Calculated properties

compound	symmetry	observed	method	calculated largest spacing between adjacent energy levels near the Fermi level [eV]	calculated ε(lowest unoccupied) − ε(highest occupied) [eV]
orthorhombic Ag₂CdGeS₄	#31	Ag2CdGeS4 (Pna21): band gap = 2.32 eV (UV/vis/NIR diffuse reflectance)	HISS	2.266	2.266